First-principles data

We ran PBEsol on Ni1 Ti2 in Fm-3m, No. 225 and found that its cell parameter a is 5.768 Å.
When the (11-20) Cd1 Pb1 Te2 surface in R-3m, No. 166 (d_slab = 6.6 Å) is calculated with PBE, the IP is 4.49 eV.
When a vanadium-on-Ti substitution in AlB2-type TiB2 (site fraction 1/8) is calculated with PBE, the density of electronic states g(E) within roughly 0.4 eV on either side of the Fermi level is 0.189 states/eV per atom.
We ran MACE-MPA-0 (machine-learned potential) on a neutral vacancy (V_{Ni}) in Ni (27-atom supercell, referenced to the pure elements) and found that its energy of formation is 1.58 eV. Experimentally, Ni (fcc, Fm-3m) has a vacancy formation energy of 1.84 eV.
We ran PBE on the (100) FeB-type TiSi surface in Pnma, No. 62 (d_slab = 6.5 Å) (remark: doubtful) and found that its density of electronic states g(E) within roughly 0.2 eV on either side of the Fermi level is 0.583 states/eV per atom.
We ran PBE0 on As1 B1 in I-4m2, No. 119 (at a (001) biaxial strain of -0.8%) and found that its calculated largest gap near EF is 2.486 eV and its calculated energy gap between occupied and unoccupied states is 2.486 eV. When unstrained As1 B1 (cubic (zinc blende), F-43m) is measured, the band gap is 1.82 eV (single crystal, 300 K, UV-visible absorption).
We ran PBEsol on the (0001) corundum-type In2O3 surface (d_slab = 9.7 Å) and found that its IP is 6.58 eV. In the lab, In2O3 (Ia-3) shows an ionisation energy of 8.15 eV.
When the (001) surface of C49 TiSi2 in Cmcm (12.5 Å film) is calculated with rev-vdW-DF2, the density of electronic states g(E) within roughly 0.2 eV on either side of the Fermi level is 0.292 states/eV per atom.
We ran PET-MAD-S 1.6 (machine-learned potential) on a free-standing 2D crystal of Hf1 Se6 Ta1 Zr1 in P312, No. 149 (1-layer) (remark: doubtful: it includes the strain energy of another functional's geometry) and found that its ΔHf is -1.29 eV per atom.
When In4HfGeSi2O14 in Cm is calculated with mBJ (remark: doubtful), the directional harmonic mean hole mass ⟨1/mh*⟩⁻¹ is 8.961 m_e.
We ran LAK on Pb2SSe in P4/mmm and found that its atomic volume is 29.7 Å3/atom.
When Ag3 Au2 Cu1 Sn6 in R-3, No. 148 is calculated with PET-OMAD-S (machine-learned potential), the ΔHf is -0.08 eV per atom.
We ran PET-OMat-S+D3(BJ) (machine-learned potential) on a free-standing 2D crystal of ordered W0.5Mo0.5Se2 in Pmma, No. 51 (1-layer) and found that its ΔHf is -0.51 eV per atom.
We ran PBE on a Sb-on-Ge substitution (Sb_{Ge}) (site 1 of 2) in Ge2 Hf1 O8 Zr1 in I-4, No. 82 (site fraction 1/4) and found that its cell parameter a is 4.991 Å, its lattice parameter c is 10.66 Å, its mean dopant-site bond length (CN = 4) is 2.025 Å and its relative change in volume per atom is 3.847 %.
When Au1 Rb1 in Pm-3m, No. 221 is calculated with r2SCAN+SOC, the atomic volume is 34.3 Å3/atom. Experiment gives Au1 Rb1 (Pm-3m) a volume of 34.64 Å³/atom (diffraction).
We ran PBEsol on C1 Ge4 Si3 in Pm, No. 6 and found that its density of electronic states g(E) within roughly 0.4 eV on either side of the Fermi level is 0.169 states/eV per atom.